rhombohedral NiO3Si (No. 148) by r2SCAN -> density 5.145 g/cm³, mean distance to the nearest neighbour 1.808 Å, lattice constant a 4.705 Å, lattice constant c 13.61 Å, mean distance from the Si site to its 6 nearest neighbours 1.790 Å
cubic AlNbO4 (No. 216) by HSE06 -> lowest optical phonon at the zone centre (negative if imaginary) 56.01 cm⁻¹
Ir2PdZn3 (Cmmm) by SCAN -> density of states within about 0.2 eV of the Fermi level 0.410 states/eV per atom
monoclinic Cu2GeHgS2Te2 (No. 5), +1% biaxial strain in the (010) plane by PET-OMat-S (machine-learned potential) -> energy relative to the unstrained cell 0.936 meV/atom, mean in-plane stress, positive in tension 0.591 GPa
tetragonal Hf2Pd (No. 140) by PBEsol -> density of states within about 0.2 eV of the Fermi level 1.109 states/eV per atom, Drude plasma energy (mean over directions) 2.123 eV, Drude plasma energy (in the basal plane) 1.775 eV, Drude plasma energy (along c) 2.686 eV, resistivity times mean free path, ρλ (mean over directions) 27.07 10⁻¹⁶ Ω m², resistivity times mean free path, ρλ (in the basal plane) 34.87 10⁻¹⁶ Ω m²
tetragonal Fe6GeZn (No. 123) by PET-OMat-S (machine-learned potential) -> lowest optical phonon at the zone centre (negative if imaginary) 145.0 cm⁻¹
monoclinic As2BrClMg2S4 (No. 8) by r2SCAN -> static dielectric constant 16.9
rhombohedral Cd2Te7Zn5 (No. 160) by vdW-DF -> formation energy -0.46 eV/atom
tetragonal GeYZr (No. 129) by WC -> density of states within about 0.2 eV of the Fermi level 0.892 states/eV per atom
rhombohedral BLi2 (No. 166) by PBEsol -> resistivity from phonons at 300 K (in the basal plane) 9.681 μΩ cm, resistivity from phonons at 300 K (along c) 39.26 μΩ cm, electron-phonon coupling constant λ 0.337, electrons' mean free path at 300 K 11.63 nm
orthorhombic GaInSb2Te6 (No. 44) by r2SCAN -> density of states within about 0.2 eV of the Fermi level 0.391 states/eV per atom
LaAlO3 (Imma), on the lattice of YAlO3 by DD-r2SCANH -> computed smallest direct gap 6.007 eV [measured: unstrained LaAlO3 (R-3c): band gap 5.6 eV (single crystal, optical measurement)]
rhombohedral CaLaSeTe (No. 160) by r2SCAN -> resistivity at 300 K 55.6 μΩ cm
tetragonal AlGa2NP2 (No. 119), -3.6% biaxial strain in the (001) plane by r2SCAN -> lattice constant a 3.517 Å, lattice constant c 15.89 Å, density 4.096 g/cm³, mean distance to the nearest neighbour 2.166 Å, shortest distance from N to its first shell of neighbours 2.041 Å, longest distance from N to its first shell of neighbours 2.041 Å
Ca2Cu2Ga (C2/m) by r2SCAN+D4+SOC -> volume 20.2 Å³/atom
FeIrNi (I4mm) by LDA (VWN) -> density of states within about 0.2 eV of the Fermi level 1.364 states/eV per atom, mean Fermi velocity 2.971 10⁵ m/s, spin polarisation near the Fermi level 6.54 %, largest spin moment on one atom 2.020 μB